First-principles data

Formula  Space group  System  Functional  Result  measured
CrVO4-type TlPO4  -  -  r²SCAN  unit-cell edge length a 5.441 Å; lattice constant b 8.095 Å; c-axis lattice parameter 7.151 Å  a = 5.395, b = 8.01, c = 7.071 Å (diffraction, on the paper's own axes)
L12 MnNi3  -  Li substituting for Ni (LiNi), 1 in 24  r²SCAN  unit-cell edge length a 3.553 Å; average bond length at the dopant site (12 nearest neighbors) 2.530 Å; atomic volume change ΔΩ/Ω0 0.430 %  -
CdHg4S2Te3  #8  -  r²SCAN  unit-cell edge length a 7.719 Å; lattice constant b 4.483 Å; c-axis lattice parameter 18.44 Å; ρ 7.155 g cm⁻³; average distance from each atom to its closest neighbor 2.694 Å; average nearest-neighbor distance around S (CN = 4) 2.643 Å  -
In8N3As5  #119  -  r²SCAN  unit-cell edge length a 8.057 Å; c-axis lattice parameter 11.36 Å  -